Calculated properties

Compound  Symmetry  System  expt.  Method  Remark  Result
Mn2FeGaN  P4/mmm  -  -  DFT-LDA  -  electronic density of states near the Fermi level (within about 0.2 eV) 1.056 states/eV per atom; electron spin polarization in an energy window around EF -10.58 %; maximum spin magnetic moment on a single atom 2.177 μ_B
Zn9Se8  #225  on the lattice of Co9Se8  -  r2SCAN meta-GGA  -  electronic density of states near the Fermi level (within about 0.4 eV) 0.151 states/eV per atom
Nb2Pd  #129  -  -  r2SCAN+rVV10  -  V/N 17 Å³/atom
GaS  Pnnm  -  GaS (hexagonal, P63/mmc): Debye temperature 215 K  DFT-LDA  -  S-wave velocity of the polycrystalline material 2.749 km s⁻¹; Debye characteristic temperature from elastic data 338.9 K
PdAuAg2Ga6  #3  -  -  MACE-MPA-0 (machine-learned potential)  without LO-TO splitting  maximum zone-center phonon frequency (no LO-TO splitting) 172 1/cm
Ca4AsSe2Cl  #139  -  -  DFT (PBEsol)  -  V/N 25 Å³/atom
C3H5NS2  #2  -  -  r2SCAN+D3(BJ)  -  hole effective mass (harmonic mean over directions) 1.270 m_0
Be2ZnSSe2  Cmc21  -  -  HSE06 hybrid DFT  -  calculated band-gap energy 4.2 eV
CdScAlS2Te2  #5  -  -  r2SCAN meta-GGA  -  conduction-band effective mass 0.88 m_0
NiPdSn2S6  #8  on the lattice of PdPtSn2S6  -  HSE06 hybrid DFT  -  calculated direct band gap 2.336 eV
Cr8N  P42/mnm  on the lattice of V8N  -  r2SCAN meta-GGA  -  bulk modulus B 146 GPa
Cu2Au3Sb  #65  -  -  PET-MAD-S 1.6 (machine-learned potential)  -  V/N 17 Å³/atom
CdIn2O4  P-42m  -  -  HSE06 hybrid DFT  -  calculated band-gap energy 2.2 eV
IrCo2PtSi4  #47  -  -  r2SCAN meta-GGA  -  V/N 12 Å³/atom
BaSrAg2P2  #164  -  -  DFT-LDA  -  enthalpy of formation -0.8 eV atom⁻¹
WAu7  #139  -  -  PET-OMat-S (machine-learned potential)  -  isotropic shear modulus μ (Hill approximation) 26.83 GPa; polycrystalline Young's modulus (Hill) 76.09 GPa; C11 182.0 GPa; C12 132.9 GPa; C13 146.8 GPa; C33 170.0 GPa
Sc2FeZn4Ge2  #139  spins ferromagnetic  -  r2SCAN meta-GGA  -  electronic density of states near the Fermi level (within about 0.4 eV) 0.340 states/eV per atom; electron spin polarization in an energy window around EF -13.59 %; maximum spin magnetic moment on a single atom 2.559 μ_B
K2PdF6  #225  -  -  SCAN+rVV10  -  hole effective mass (harmonic mean over directions) 4.491 m_0
chalcopyrite ZnSnSb2  -  +1.5% uniaxial strain along [100]  -  HISS  -  V/N 31 Å³/atom
La2AgAuIn4  Amm2  -  -  HSE06 hybrid DFT  -  calculated band-gap energy 0.0 eV
ScSiTe3  #148  -  -  MN12-L  -  calculated direct band gap 1.471 eV
Sr2Bi2O2S3  #12  -  -  r2SCAN meta-GGA  -  calculated direct band gap 1.883 eV
SnGePb6  #25  at 0.5 GPa  -  OFR2  -  calculated band-gap energy 0.0 eV
epsilon-FeSi  -  -4.5% biaxial strain in the (110) plane  unstrained FeSi (cubic B20, P213): band gap 0.07 eV (single crystal, 10 K, infrared reflectivity with Kramers-Kronig analysis)  PBEsol+DMFT  -  calculated band-gap energy 0.0 eV